Task: estimate the vdW-DF-cx result for niobium(IV) fluoride (NbF4) (I4/mmm, tetragonal) (under uniaxial strain of -1% in the [100] direction).
Answer: theoretical energy band gap 0.00 eV

Q: What does LAK give for Ba2PdH4 (I4/mmm)?
A: The m_e* is 0.62 mₑ.

Task: estimate the PBEsol+DMFT result for As4Se3TeTi4 (C2, monoclinic).
Answer: long-time d-shell moment in the paramagnet (maximum over sites) 0.060 Bohr magnetons, largest instantaneous d-shell magnetic moment 1.580 Bohr magnetons and mass enhancement factor 1.086

Task: estimate the r²SCAN result for MoN4Nb2Ti (Pmm2, orthorhombic).
Answer: bulk resistivity at room temperature 29.6 micro-ohm cm

Task: estimate the r²SCAN+D3(BJ)-ATM result for Mg2O6ScW (R3, rhombohedral).
Answer: density of states within about 0.4 eV of the Fermi energy 0.551 states/eV per atom

Task: estimate the GGA-PBEsol result for Hg2S3Te2Zn3 (Cm, monoclinic).
Answer: density of states within about 0.4 eV of the Fermi energy 0.043 states/eV per atom

Q: What does optB88-vdW give for SSeZn2 (R3m, rhombohedral)?
A: The density of states within about 0.2 eV of the Fermi energy is 0.130 states/eV per atom.

Q: What does HSE12 give for ScTiAuGa (P4mm) (on the lattice of ScTiIrGa)?
A: The density of states within about 0.2 eV of the Fermi energy is 0.486 states/eV per atom and the ⟨v_F⟩ is 4.607 10⁵ m/s.

Task: estimate the GGA-PBEsol result for CaS4W (I4_1/a, tetragonal).
Answer: enthalpy of formation -0.90 eV atom⁻¹

Q: What does TASK give for NiAs-type magnesium sulphide (P6_3/mmc, hexagonal)?
A: The theoretical energy band gap is 5.40 eV.

Task: estimate the BEEF-vdW result for CuAu-type copper indium disulfide (+1% (001) biaxial strain).
Answer: V/N 22.5 Å^3/atom
Measurements on unstrained CuInS2 (I-42d) find a volume of 21.22 Å³/atom (diffraction).

Q: What does HSE06 give for PtS3Se3Sn2 (Cm, monoclinic) (at p = 1 GPa)?
A: The theoretical energy band gap is 1.45 eV.

Task: estimate the GGA-PBEsol result for Al2AsIn2P3 (P3m1, trigonal).
Answer: theoretical lowest direct bandgap 0.989 eV

Q: What does GGA-PBEsol give for RbScTe2 (R-3m, rhombohedral) (remark: doubtful)?
A: The average electronic part of the relative permittivity is 8.458 and the mean long-wavelength refractive index is 2.908.

Task: estimate the GGA-PBEsol result for BaSrTe2O6 (R-3).
Answer: theoretical lowest direct bandgap 3.542 eV

Q: What does MACE-MPA-0 (machine-learned potential) give for AuCu2Zn (I-4m2, tetragonal)?
A: The bulk modulus K is 126 GPa.

Task: estimate the HISS+SOC result for Cd2Zr3O8 (C2/m) (-1.6% uniaxial strain along [001]).
Answer: theoretical energy band gap 5.77 eV

Q: What does PET-OMat-S (machine-learned potential) give for GaMg2Ge (R3m)?
A: The V/N is 21.8 Å^3/atom.

Q: What does MACE-MPA-0 (machine-learned potential) give for BaLaO5V2 (P4/mmm, tetragonal)?
A: The single-crystal elastic constant C44 is 38.78 GPa, the polycrystalline Poisson's ratio ν (Hill average) is 0.332, the isotropic aggregate V_P is 5.436 km/s, the polycrystalline shear wave velocity is 2.729 km/s and the θ_D from the mean sound velocity is 375.7 K.

Q: What does GGA-PBEsol give for AgBa2Br5 (C2/c, monoclinic)?
A: The polycrystalline shear wave velocity is 1.284 km/s and the θ_D from the mean sound velocity is 136.6 K.

Q: What does WC give for Cd8OS7 (P3m1, trigonal)?
A: The enthalpy of formation is -0.69 eV atom⁻¹.

Q: What does LDA give for Au2GaY2 (Cmmm, orthorhombic)?
A: The density of states within about 0.2 eV of the Fermi energy is 0.585 states/eV per atom.

Q: What does OFR2 give for MoPt2W (P4/mmm, tetragonal)?
A: The enthalpy of formation is -0.23 eV atom⁻¹.

Q: What does LDA give for ruthenium monoboride (RuB) (P6_3/mmc, hexagonal)?
A: The theoretical energy band gap is 0.00 eV.